Computed values

PBEsol run on Ga2Ge2Te7 (space group C2/m) finished: density = 4.933 g/cm³, mean distance to the nearest neighbour = 2.655 Å, lattice constant a = 7.978 Å, lattice constant b = 14.03 Å, lattice constant c = 7.167 Å, β of the conventional cell = 98.77 °
PBEsol run on 1T-VSe2 (space group P-3m1, trigonal), P = 1 GPa finished: net magnetic moment = 0.22 μB/atom
TPSS run on hexagonal MoCo3 (space group P63/mmc, hexagonal), at the lattice parameters of Co3Ni finished: density of states within about 0.2 eV of the Fermi level = 0.669 states/eV per atom, spin polarisation near the Fermi level = -5.83 %, largest spin moment on one atom = 0.370 μB
HISS run on FeBr3 (space group R-3), at 2 GPa finished: net magnetic moment = 0.00 μB/atom
r2SCAN run on MnNiSi (space group P63/mmc), at 1.5 GPa (remark: doubtful) finished: volume = 11.9 Å³/atom
WC run on KTaO3 (space group Pm-3m), started as P4mm finished: volume = 12.7 Å³/atom; vs lab value: volume = 12.69 Å³/atom (298 K, diffraction)
PBEsol run on monoclinic Ni9Nb4Ti2 (space group Cm, monoclinic) finished: formation energy = -0.22 eV/atom
vdW-DF-cx run on In3S4 (space group Cmmm), -2% uniaxial strain along [010] (remark: doubtful) finished: energy relative to the unstrained cell = 2.954 meV/atom
WC run on cubic AlCuIrZr (space group F-43m, cubic) finished: computed band gap = 0.00 eV
rVV10 run on Ni3In (space group Pm-3m) finished: density of states within about 0.2 eV of the Fermi level = 1.014 states/eV per atom, mean Fermi velocity = 2.301 10⁵ m/s, spin polarisation near the Fermi level = -52.63 %, largest spin moment on one atom = 0.261 μB
r²SCAN+D3(BJ) run on trigonal Mo2NbS3Se3 (space group P3m1, trigonal), -0.5% uniaxial strain parallel to [1-100] finished: volume = 19.5 Å³/atom
PET-OMat-S (machine-learned potential) run on cubic Laves phase PbAu2, (001)-plane biaxial strain: -1% finished: volume = 22.2 Å³/atom; vs lab value: unstrained PbAu2 (Fd-3m): volume = 20.75 Å³/atom (diffraction)
AM05 run on rhombohedral MoCuF6 (space group R-3, rhombohedral) finished: density of states within about 0.2 eV of the Fermi level = 0.766 states/eV per atom, spin polarisation near the Fermi level = 100 %, largest spin moment on one atom = 0.951 μB
PBEsol run on monoclinic InCuAgTe3 (space group Cm, monoclinic) finished: formation energy = -0.14 eV/atom
LDA (VWN) run on tetragonal Ni2Cu5Co (space group I4/mmm, tetragonal) finished: net magnetic moment = 0.19 μB/atom
PBEsol run on rhombohedral CuAuSO (space group R3m, rhombohedral), at the lattice parameters of LaCuSO finished: density of states within about 0.2 eV of the Fermi level = 0.639 states/eV per atom, mean Fermi velocity = 2.956 10⁵ m/s
r2SCAN run on orthorhombic PtNa2S2 (space group Immm, orthorhombic), -0.8% uniaxial strain parallel to [010] finished: volume = 19.7 Å³/atom
PBEsol run on monoclinic Y2Si2O7 (space group P21/m, monoclinic), (001)-plane biaxial strain: +2%, cell clamped out of plane finished: mean electron effective mass = 0.47 m_e
LDA run on orthorhombic Al6S2OSe6 (space group Imm2, orthorhombic) finished: hole mass (harmonic mean over directions) = 1.886 m_e
HSE12s run on rhombohedral Cu3Co2 (space group R-3m, rhombohedral) finished: volume = 12.3 Å³/atom
MVS run on L12 Ir3V finished: computed band gap = 0.00 eV
WC run on CaF2 (space group Fm-3m) finished: mean electron effective mass = 0.55 m_e
PET-MAD-S 1.6 (machine-learned potential) run on VMo2NbO8 (space group P2/m) finished: lowest optical phonon at the zone centre (negative if imaginary) = 71.01 cm⁻¹
HSE06 run on MoAu5 (space group Cmmm), on the lattice of MoRh5 finished: density of states within about 0.2 eV of the Fermi level = 0.378 states/eV per atom, spin polarisation near the Fermi level = 0.90 %, largest spin moment on one atom = 2.179 μB